DFT (PBE) run on Mg2Zn3O5 (R3m) finished: ΔE_f = -1.92 eV atom⁻¹
PW91 run on C3NbTa2 (I4/mmm), +4.5% shear strain between [100] and [001] finished: computed band-gap energy = 0.00 eV
DFT (PBEsol) run on LaYO3 (lanthanum yttrium oxide) (R-3c) finished: volume per atom = 15.1 Å³ per atom
TPSS run on L12 Pd3Fe (Pm-3m) finished: D(E) averaged from about 0.2 eV below to about 0.2 eV above E_F = 0.814 states/eV per atom, avg. Fermi velocity v_F = 2.982 10⁵ m/s, spin polarisation near the Fermi level = -51.17 %, largest atomic spin magnetic moment = 3.300 μB [experimental value: ordered moment 2.73 μB (Cu3Au type, for Fe, 300 K, neutron diffraction and magnetization)]
HSE06@PBE run on Cd3ZnSe4 (Cm), -1% biaxial strain in the (010) plane finished: computed direct gap E_g,dir = 1.595 eV
PBE+D3 run on GeSiAs2Cl2 (C2), +2.25% biaxial strain in the (001) plane finished: volume per atom = 31.2 Å³ per atom
DFT (PBEsol) run on FeS (iron(II) sulfide), freestanding sheet finished: D(E) averaged from about 0.2 eV below to about 0.2 eV above E_F = 0.495 states/eV per atom
DFT (PBEsol) run on SrAlS2F (P4/mmm) finished: ΔE_f = -2.09 eV atom⁻¹
PW91 run on CsCdCl3 (cesium cadmium chloride) (R-3m) (remark: doubtful: it includes the strain energy of another functional's geometry) finished: ΔE_f = -1.55 eV atom⁻¹ [experimental value: CsCdCl3 (6-layer polytype, P63/mmc): formation enthalpy -873 kJ/mol (powder, 298.1 K, solution calorimetry)]
DFT (r2SCAN) run on MnSiN2 (manganese silicon nitride) (Pna2_1), +2.4% biaxial strain in the (001) plane finished: net spin moment = 0.00 μ_B/atom
DFT (PBEsol) run on La2MnAlO6 (P4/mmm), at 2.5 GPa finished: relative volume change = -1.192 %
DFT (r2SCAN) run on η2-AlCu, started as P-1 finished: volume per atom = 13.7 Å³ per atom [experimental value: volume 14.03 Å³/atom (diffraction)]